rhombohedral MgZnO2 (R-3m), +0.8% uniaxial strain parallel to [0001] | DFT-LDA | calculated direct gap E_g,dir: 2.613 eV [expt.: MgZnO2 (alloy, P63mc): band gap 4.5 eV (film)]
monoclinic Cd2Si2P3Sb (C2) | HSE | calculated direct gap E_g,dir: 1.487 eV | harmonic mean of the directional hole effective masses: 0.224 m₀
trigonal KAgTiF6 (P312) | DD-RSH-CAM | calculated direct gap E_g,dir: 9.011 eV
γ-silicon nitride, +1.6% uniaxial strain parallel to [001] | HSE | calculated direct gap E_g,dir: 4.624 eV [expt.: unstrained Si3N4 (cubic spinel, Fd-3m): band gap 4.8 eV (powder, soft X-ray absorption and emission spectroscopy)]
monoclinic Ag3NbS2TeSe (Cm), biaxially strained by +2% in the (001) plane | HISS | calculated direct gap E_g,dir: 2.774 eV
orthorhombic BaCaBeSb2 (Cmc2_1), biaxially strained by +0.8% in the (100) plane | MGGAC | calculated direct gap E_g,dir: 1.024 eV
orthorhombic Ba2Sb2O7 (Imma) | r²SCAN | calculated direct gap E_g,dir: 2.207 eV
monoclinic Rb2GaScO4 (P2/m) | r²SCAN | calculated direct gap E_g,dir: 3.724 eV
trigonal SnI2 (tin diiodide) (P3m1), [0001]–[1-100] shear strain: +1.12% | DD-RSH-CAM | calculated direct gap E_g,dir: 2.623 eV [expt.: SnI2 (layered 2H-PbI2 type (1T) monolayer, P-3m1): band gap 2.9 eV (monolayer, film, scanning tunnelling spectroscopy)]
cubic Cs3OI (Pm-3m), keeping the Rb3OI lattice | revTPSS | calculated direct gap E_g,dir: 0.733 eV
rhombohedral CdGa4Sb4Se (R3m) | r2SCANh | calculated direct gap E_g,dir: 0.833 eV
orthorhombic BrF5 (bromine pentafluoride) (Cmc2_1), at 4.5 GPa | HISS | calculated direct gap E_g,dir: 5.804 eV
YAlO3 (Pnma), -0.8% biaxial strain in the (001) plane | mBEEF | calculated direct gap E_g,dir: 6.364 eV
monoclinic RbAlTe2 (C2/c) | LC-ωPBE | calculated direct gap E_g,dir: 7.557 eV
monoclinic In2Al3P4Sb (Cm) | evGW0@r2SCAN | calculated direct gap E_g,dir: 2.204 eV
orthorhombic Ga3BP3Bi (Amm2) | MGGAC | calculated direct gap E_g,dir: 1.094 eV